First-principles data

Compound  Symmetry  experiment  Method  Remark  Result
rocksalt lithium fluoride  -  refractive index 1.392 (at 632.8 nm)  RPBE  of the electrons alone, at long wavelengths  refractive index 1.42; birefringence 0.000
Ni3Sn4  C2/m  a = 12.214, b = 4.06, c = 5.219 Å (diffraction, on the paper's own axes)  BEEF-vdW  -  lattice constant a 12.388 Å; lattice constant b 4.133 Å; lattice constant c 5.305 Å; cell angle β 105.25 degrees
Gd1 Pt1  Pnma  -  HSEsol  -  spin moment of Gd 7.05 μB
Ba2 O8 V2 Zn1  P2₁/c  volume 15.12 Å³/atom (diffraction)  vdW-DF2  -  volume 16.4 Å³/atom
palladium ditelluride (PdTe₂)  P3̄m1  volume 23.90 Å³/atom (113 K, diffraction)  SCAN  -  volume 23.9 Å³/atom
marcasite-type ruthenium diarsenide  -  -  rev-vdW-DF2  -  formation energy -0.37 eV/atom
tetragonal barium titanate  -  formation enthalpy -1659.8 kJ/mol (298 K)  revTPSS  -  formation energy -3.19 eV/atom
rocksalt europium sulfide  Fm3̄m  -  r2SCANh  -  spin moment of Eu 6.86 μB
wurtzite zinc sulfide  -  ZnS (sphalerite, F-43m): formation enthalpy -206 kJ/mol (298 K)  HSEsol  -  formation energy -0.97 eV/atom
rhombohedral boron carbide  -  -  rev-vdW-DF2  -  volume 7.4 Å³/atom
A15 Mo3Ga  Pm-3n  volume 15.05 Å³/atom (35 K, diffraction)  r2SCAN+D3  -  volume 14.9 Å³/atom
manganese phosphorus triselenide (MnPSe₃)  R3̄  ordered moment 4.67 μB (for Mn, give or take 0.15, at 15 K, by neutron total scattering, on a powder)  HSE06  -  spin moment of Mn 4.51 μB
chalcopyrite CdSnP2  I-42d  Debye temperature 264 K (chalcopyrite)  r²SCAN  -  Debye temperature 288 K
A15 V₃Ge  Pm3̄n  -  r2SCAN+rVV10  -  cohesive energy 5.12 eV per atom
cubic Laves phase YRh₂  -  formation enthalpy -196.2 kJ/mol (powder, direct synthesis calorimetry at 1473 K)  vdW-DF3-opt2  -  formation energy -0.75 eV/atom
CeOs4P12  Im-3  bulk modulus 150 GPa (filled skutterudite, LaFe4P12 type, x-ray diffraction)  BEEF-vdW  -  bulk modulus 170 GPa
211 MAX phase vanadium aluminum carbide  -  -  revPBE  the same as without the splitting, since it is a metal in revPBE  highest phonon at Γ with LO-TO splitting 686 cm⁻¹
zirconium silicon sulfide (ZrSiS)  P4/nmm  -  SCAN  -  isotropic shear modulus 96.0 GPa; isotropic Young's modulus 233 GPa; isotropic Poisson's ratio 0.215; elastic constant C11 278 GPa; elastic constant C12 72.2 GPa; elastic constant C13 82.0 GPa
pyrite-type platinum diantimonide  -  C11 260 GPa (pyrite, single crystal, 298 K, ultrasonic pulse-echo), C12 68 GPa (pyrite, single crystal, 298 K, ultrasonic pulse-echo)  vdW-DF2  -  isotropic shear modulus 38.1 GPa; isotropic Young's modulus 97.1 GPa; isotropic Poisson's ratio 0.273; elastic constant C11 146 GPa; elastic constant C12 33.8 GPa; elastic constant C13 33.8 GPa
Heusler Ni2NbGa  Fm-3m  a = 5.958 Å (Cu2MnAl type)  PBE+D3  -  lattice constant a 5.921 Å
wolframite-type magnesium molybdate  P2/c  MgMoO4 (C2/m): refractive index 1.83 (powder, at 589 nm, middle principal value, grain immersion in white light)  r²SCAN  of the electrons alone, at long wavelengths  refractive index 2.12; birefringence 0.260
L12 Mn3Ir  Pm-3m  -  vdW-DF3-opt2  -  net magnetic moment 0.32 μB/atom
MnGeP2  I-42d  -  OFR2  -  lattice constant a 5.506 Å; lattice constant c 10.510 Å
pyrochlore lanthanum hafnate  Fd3̄m  -  HSE06  -  highest phonon at Γ with LO-TO splitting 761 cm⁻¹
ammonium chloride (NH₄Cl)  P4̄3m  -  PBE+D3  -  lattice constant a 3.809 Å
lithium gadolinium fluoride (LiGdF₄)  I4₁/a  -  revPBE+D3  -  formation energy -3.67 eV/atom
hexagonal Sc₃In  -  Debye temperature 343 K (from elastic constants, sound velocity)  BLYP  -  longitudinal speed of sound 4.88 km/s; transverse speed of sound 2.78 km/s; Debye temperature 319 K
α-strontium phosphate  R3̄m  formation enthalpy -985.4 kcal/mol, or -3.287 eV/atom (298 K)  LDA  -  formation energy -3.27 eV/atom
Fe2P-type dinickel phosphide  -  a = 5.86, c = 3.37 Å (C22 type)  HSEsol  -  lattice constant a 5.758 Å; lattice constant c 3.275 Å
tellurobismuthite (bismuth telluride)  -  volume 33.87 Å³/atom (diffraction)  RPBE  it relaxed far from the starting structure  volume 45.6 Å³/atom
niobium pentaiodide (NbI₅)  P1̄  NbI5 (phase not stated): formation enthalpy -268.6 kJ/mol, or -0.464 eV/atom (298 K)  r2SCAN+D3  -  formation energy -0.52 eV/atom
CsCl-type thallium iodide  Pm3̄m  TlI (Cmcm): formation enthalpy -123.8 kJ/mol (298 K)  RPBE  -  formation energy -0.66 eV/atom